First-principles data

At the PBEsol level, GeSi10C5 (P3m1) (at 16 GPa) shows a volume of 11.5 Å³ per atom.
At the LDA level, GaBSb2 (#160) shows a volume of 22.4 Å³ per atom.
According to PBEsol, rhodium (#166) (at 6 GPa) has a volume of 13.3 Å³ per atom. In the lab, Rh (Fm-3m) at ambient pressure shows a volume of 13.75 Å³/atom (diffraction).
According to PET-OMat-S+D3(BJ) (machine-learned potential), Mg2SbP3 (Cmc21) has a volume of 24.5 Å³ per atom.
At the PBEsol level, CaSn2S3 (#139) shows a volume of 23.4 Å³ per atom.
At the LDA level, PbHg2S3 (#9) shows a volume of 25.1 Å³ per atom.
At the PBEsol level, Pt5Rh2Al7 (#65) shows a volume of 14.0 Å³ per atom.
At the PBEsol level, Mn2PtPd (#47) (remark: not the ground state) shows a volume of 14.4 Å³ per atom.
According to PBEsol, Cu3InSb2 (#63) has a volume of 18.6 Å³ per atom.
According to HSEsol+SOC, CaLaSe2 (#123) has a volume of 26.5 Å³ per atom.
At the r²SCAN level, Zn2Ge (#225) shows a volume of 17.7 Å³ per atom.
According to PBEsol, In4TeS3 (#12) (Cm order with 0% unlike pairs) has a volume of 25.0 Å³ per atom.
According to r²SCAN, VCo2Si3 (#160) has a volume of 12.9 Å³ per atom.
According to PBEsol, MnCo2Ni9 (#123) (at 4 GPa) has a volume of 10.4 Å³ per atom.
At the SevenNet-l3i5 (machine-learned potential) level, CuMoSe4 (P-1) (P-1 order with 67% unlike pairs) (remark: doubtful: a label or description may not fit the structure that was computed) shows a volume of 20.2 Å³ per atom.
At the PBEsol level, Ag2HgGeS4 (#121) shows a volume of 22.5 Å³ per atom.
According to HSE06+D3(BJ), C3H6N10O3 (P1) has a volume of 9.5 Å³ per atom. Experiment gives C3H6N10O3 (P1) a volume of 9.53 Å³/atom (296 K, diffraction).
According to HSE06, LiTaIrAl (#216) has a volume of 14.3 Å³ per atom.
According to MACE-MPA-0 (machine-learned potential), Lu2ScAlO6 (#12) has a volume of 11.3 Å³ per atom.
At the HSE06 level, IrAgNi2Al4 (#107) shows a volume of 13.4 Å³ per atom.
At the HSE06 level, NaSbTe2 (#38) (P1 order with 50% unlike pairs) shows a volume of 31.5 Å³ per atom.
According to LDA, SrSb2O4 (#166) has a volume of 17.4 Å³ per atom.
At the MACE-MPA-0 (machine-learned potential) level, TiPd3SiGe (#187) shows a volume of 15.1 Å³ per atom.
At the r²SCAN level, Nb2SbO7F (#65) (-1.5% biaxial strain in the (001) plane) shows a volume of 11.7 Å³ per atom.